KCoH₈ (#119) by r2SCAN meta-GGA → energy above competing phases 81 meV/atom
Lu₂HfO₄Br₂ (#139) by GGA-PBE → formation energy -3.0 eV per atom
PbMgF₆ (#225) by r2SCAN meta-GGA → calculated band gap 3.8 eV
LiAlSiO₄ (#7) by r2SCAN meta-GGA → density 2.60 g/cm³, energy above competing phases 31 meV/atom, cohesive energy 6.04 eV/atom; vs experiment: LiAlSiO4 (eucryptite, R-3): density = 2.657 g/cm³
Ba₆Mn₂PdTe₃O₁₈ (#164) by r2SCAN+U → volume 14 Å³ per atom
BaSrFe₄O₈ (#162) by r2SCAN+U → calculated band gap 3.7 eV
ZrFeCo (#74), double counting: fixed, kelvin: 600 by PBEsol+DMFT at 600 K with a fixed double counting → magnetic ions' share of the states at the poorer edge of the gap by DMFT, taken as 0 if there is no gap or a wide band sets it 0.0 %
Mg₂Ni₅CuB (#139) by r2SCAN meta-GGA → formation energy -0.2 eV per atom
TiCoB₃ (#63) by r2SCAN meta-GGA → bulk modulus 280 GPa
TaON (#29) by HSE06 hybrid DFT → calculated least direct gap 2.93 eV, density 11.31 g/cm³; vs experiment: TaON (C2/m): smallest direct gap = 2.59 eV (powder, optical)
TiMnSi (#189) by r2SCAN meta-GGA → largest atomic moment 3.07 μB, magnetisation 0.67 T, size of the spin polarisation at Fermi level 29 %, lead of parallel spins over the best other order 40 meV per magnetic atom
Y(BH₄)Br₂ (#23) by r2SCAN+rVV10 → energy above competing phases 29 meV/atom
spinel Mn₂CrO₄ (#227) by r2SCAN meta-GGA → largest atomic moment 4.04 μB, magnetisation 0.00 T; vs experiment: Mn2CrO4 (spinel): saturation moment per atom = 0.154 μB
12R-BaFeO3 (R-3m) by r2SCAN+U → largest atomic moment 3.67 μB, magnetisation 0.45 T, size of the spin polarisation at Fermi level 100 %, lead of parallel spins over the best other order -18 meV per magnetic atom; vs experiment: BaFeO3 (cubic perovskite, Pm-3m): saturation moment per atom = 0.7 μB (powder, in a saturating field, magnetisation)
ErCuAs₂ (#129) by r2SCAN meta-GGA → volume 18 Å³ per atom; vs experiment: volume = 18.30 Å³/atom (293 K, diffraction)
Co(OH)3 (P21) by r2SCAN+U+rVV10 → volume 7 Å³ per atom
ordered Rb₀.₅K₁.₅Se (#132) by HSE06 hybrid DFT → volume 40 Å³ per atom
Rb₃CuF₅ (#140) by r2SCAN meta-GGA → calculated least direct gap 1.30 eV
Li₂ZnTiO₄ (#31) by r2SCAN meta-GGA → magnetic moment 0.0 μB per atom
Ni₂Cu₃Zn₂ (#166) by r2SCAN meta-GGA → formation energy -0.1 eV per atom
KBiO₃ (#148) by GGA-PBE → volume 18 Å³ per atom
MgAuPb (#216) by r2SCAN meta-GGA → density 9.87 g/cm³, energy above competing phases 59 meV/atom, cohesive energy 3.00 eV/atom, states at Fermi level 0.32 per eV per atom
Tl2Te (R-3m) by r2SCAN+rVV10 → density 8.11 g/cm³, cohesive energy 2.68 eV/atom, states at Fermi level 0.04 per eV per atom; vs experiment: Tl2Te (C2/c): cohesive energy = 2.22 eV per atom (heats of formation)
Na₂SnO₃ (#12) by r2SCAN meta-GGA → formation energy -1.9 eV per atom; vs experiment: Na2SnO3 (phase not stated): formation enthalpy = -276 kcal/mol (298 K)
RbLiO (#62) by HSE06 hybrid DFT → calculated least direct gap 3.85 eV, density 3.53 g/cm³, energy above competing phases -5 meV/atom
PuNi3-type YIr₃ by r2SCAN meta-GGA → density 15.75 g/cm³, energy above competing phases 12 meV/atom, cohesive energy 7.02 eV/atom, states at Fermi level 0.91 per eV per atom
anticotunnite Li₂S by r2SCAN meta-GGA → density 1.77 g/cm³, energy above competing phases 60 meV/atom, cohesive energy 3.49 eV/atom; vs experiment: Li2S (Fm-3m): density = 1.66 g/cm³, cohesive energy = 247.9 kcal/mol, or 3.583 eV per atom (experimental atomization energy per formula unit)
CuFeO2 (Cc) by r2SCANh → formation energy -1.2 eV per atom; vs experiment: CuFeO2 (R-3m): formation enthalpy = -122.5 kcal/mol (298 K)
BaHg(CO3)2 (R-3) by r2SCAN+rVV10 → formation energy -1.7 eV per atom
SmOsSi₃ (#107) by GGA-PBE → bulk modulus 126 GPa
LiLaTi₂O₆ (#155) by HSE06 hybrid DFT → calculated least direct gap 3.85 eV, density 5.04 g/cm³, energy above competing phases 78 meV/atom
ordered NbBr₀.₅Cl₀.₅ (#174) by r2SCAN+rVV10 → calculated band gap 0.0 eV